- Zn5STe4 (R3m): DFT-LDA V/N 25.4 Å3/atom
- ZnAl2SnN4 (Pm): DFT (PBE) V/N 12.3 Å3/atom
- SnGe$_2$Si$_3$N$_8$ (#6), under an applied pressure of 15 GPa: DFT (r2SCAN) V/N 11.0 Å3/atom
- Mg$_2$Zn$_3$S$_4$Se (#160), ε_[11$\bar{2}$0] = +4.5%, uniaxial: DFT (PBE) a-axis length 3.946 Å, unit cell dimension c 48.24 Å, density ρ 3.359 g/cm³, ⟨d$_{NN}$⟩ 2.400 Å, shortest S–neighbor distance in the first coordination shell 2.357 Å, longest S bond length in the first coordination shell 2.470 Å
- HfPd$_2$Te$_4$Se$_2$ (#156), under biaxial strain of +1.6% in the (0001) plane: PBE+D3(BJ) near-Fermi-level density of states (DOS, window half-width ≈ 0.2 eV) 0.477 states/eV per atom, strain energy 4.201 meV per atom, mean biaxial stress (tension positive) 1.689 GPa
- zinc blende SiGe: DFT (PBEsol) (remark: without LO-TO splitting) highest-frequency Γ mode without LO–TO splitting 406 cm^-1 [measured: Si0.5Ge0.5 (diamond-type random alloy, Fd-3m): highest zone-centre phonon = 490 cm⁻¹ (film, 300 K, Raman scattering)]
- LaPd$_2$Sb$_2$ (#129), under biaxial strain of +0.5% in the (100) plane: DFT (r2SCAN) V/N 23.0 Å3/atom
- TiPBr (#156): DFT (PBE) (remark: doubtful) CBM effective mass 1.10 m_0
- BiSbSe$_2$Te, 2D form: WC average in-plane Young's modulus Y$_{2D}$ 59.85 N/m
- Al$_5$P$_2$As$_2$Sb (#119): DFT (PBE) V/N 23.7 Å3/atom
- GaAlNP (#156), ε_[0001] = +1%, uniaxial: B3LYP computed bandgap energy 0.00 eV
- Pb$_3$Ge$_5$ (#25), cell parameters taken from Sn$_3$Ge$_5$: LAK near-Fermi-level density of states (DOS, window half-width ≈ 0.2 eV) 0.096 states/eV per atom
- 2H-WSe$_2$, under an applied pressure of 1 GPa: PBE+D3(BJ) softest optical mode frequency at q = 0 (negative if unstable) 29.27 cm^-1, average ε$_∞$ 13.37
- Ni$_4$MnCu$_3$ (#139), under biaxial strain of +1.5% in the (001) plane: MACE-MPA-0 (machine-learned potential) V/N 11.8 Å3/atom
- Ga$_2$Al$_2$NP$_3$ (#6): PET-OMAD-S (machine-learned potential) (remark: without LO-TO splitting) highest-frequency Γ mode without LO–TO splitting 569 cm^-1
- TiSiO$_4$ (#160): DFT (r2SCAN) reciprocal of the direction-averaged inverse hole effective mass 1.523 m_0, ΔE relative to the F$\bar{4}$3m configuration 10.98 meV per atom